DFT (PBE) predicts that a (100)-oriented surface of orthorhombic GeSc2Se2Te2 (Imm2) (11.2 Å thin film) has a calculated smallest direct gap of 0.785 eV.
HSE06@PBE predicts that the (100) surface of NaNO2 (Imm2) (5.3 Å film) has a calculated smallest direct gap of 4.411 eV. Measurements on bulk NaNO2 (Imm2) find an optical gap of 3.14 eV (single crystal, 298 K, approximate, optical absorption edge).
DFT-LDA gives orthorhombic ordered Si1.5Ge0.5C (C2221) a calculated smallest direct gap of 0.292 eV.
PW91 predicts that the (110) surface of zinc-blende GaSb (F-43m) (11.0 Å film) has a calculated smallest direct gap of 0.672 eV. Measurements on bulk GaSb (F-43m) find a band gap of 0.8 eV (80 K, optical absorption edge).
DFT (PBEsol) predicts that a (0001)-oriented surface of rhombohedral InGaO3 (R-3) (4.8 Å thin film) has a calculated smallest direct gap of 1.284 eV. Experimentally, bulk InGaO3 (β-Ga2O3 type, C2/m) has a band gap of 3.3 eV (approximate).
HSE06 hybrid DFT predicts that zinc blende BP has a calculated smallest direct gap of 4.360 eV. Experimentally, BP (F-43m) has a smallest direct gap of 4.25 eV (film, photo- and electroreflectance).
HSE06@PBE gives an atomically thin sheet of monoclinic BiSbTe3 (P21/m) (1L nanosheet) a calculated smallest direct gap of 1.399 eV.
PBE0@PBE gives trigonal ordered In0.5Ga0.25Al0.25N (P3m1) a calculated smallest direct gap of 2.219 eV.
rev-vdW-DF2 predicts that PbBrI (P3m1) has a calculated smallest direct gap of 2.319 eV.
HSE06 hybrid DFT predicts that an atomically thin sheet of trigonal SnSSe (P3m1) (1L nanosheet) has a calculated smallest direct gap of 2.172 eV.
DFT-LDA predicts that orthorhombic WSSe (Imm2) has a calculated smallest direct gap of 1.425 eV. When WSSe (alloy, P63/mmc) is measured, the optical gap is 1.77 eV (1 layer, micro-photoluminescence peak).
WC gives a (110)-oriented surface of zinc blende Si0.5Ge0.5 (slab thickness 11.8 Å, H-passivated) a calculated smallest direct gap of 0.886 eV.